Computed values

HSE06@PBE run on Ba2WO5 (Pnma), keeping the Sr2WO5 lattice finished: computed min. direct gap = 4.627 eV; vs measured: unstrained Ba2WO5 (Pnma): band gap = 3.9 eV (powder, UV-vis diffuse reflectance)